First-principles data

We ran SevenNet-0 (machine-learned potential) on Mg2GeSiO6 (R3, rhombohedral) and found that its bulk modulus is 176 GPa.

When ordered InP0.375As0.625 (P2, monoclinic) is calculated with MACE-MPA-0+D3(BJ) (machine-learned potential), the bulk modulus is 64 GPa.

When CuCl (F-43m) is measured, the bulk modulus is 39.3 GPa (sphalerite). We ran GFN1-xTB (tight binding) on nantokite (copper(I) chloride) and found that its bulk modulus is 60 GPa.

When cubic lithium bismuthide is calculated with GGA-PBEsol, the bulk modulus is 30 GPa.

We ran GGA-PBEsol on scandium disilicate (C2/m, monoclinic) (keeping the Er2Si2O7 lattice) and found that its bulk modulus is 100 GPa.

We ran vdW-DF-cx on 1T-PtSSe and found that its bulk modulus is 55 GPa.

When SbPN2Cl4 (Cm, monoclinic) is calculated with PET-OMat-S+D3(BJ) (machine-learned potential), the bulk modulus is 9 GPa.

When ZrSiC2 (P3m1) is calculated with GGA-PBE, the bulk modulus is 160 GPa.

When SnIn2Cu3Au3 (P3m1, trigonal) is calculated with SevenNet-0 (machine-learned potential) (remark: doubtful: it relaxed to a cell whose proportions differ from the given one's by over 8%), the bulk modulus is 69 GPa.

We ran DFT-LDA on MoHfS4 (P-6m2, hexagonal) and found that its bulk modulus is 60 GPa.

We ran Stillinger-Weber (force field) on Hg2Zn2S3Te (P3m1) and found that its bulk modulus is 85 GPa.

We ran PET-OMat-S+D3(BJ) (machine-learned potential) on Mg2SnSiN4 (I-4) and found that its bulk modulus is 149 GPa.

Measurements on Si3N4 (Fd-3m) find a bulk modulus of 290 GPa (cubic spinel (gamma), powder). When γ-silicon nitride (Fd-3m, cubic) is calculated with GGA-PBE, the bulk modulus is 294 GPa.

Experiment gives Sn (I41/amd) a bulk modulus of 58.2 GPa (cast). We ran PET-OMat-S (machine-learned potential) on tin (P63/mmc, hexagonal) and found that its bulk modulus is 35 GPa.

When Pd3Cd3Bi2 (Pm) is calculated with PET-OMAD-S (machine-learned potential), the bulk modulus is 84 GPa.

We ran PET-OMat-S (machine-learned potential) on B3AlAs2Bi2 (Cm, monoclinic) and found that its bulk modulus is 76 GPa.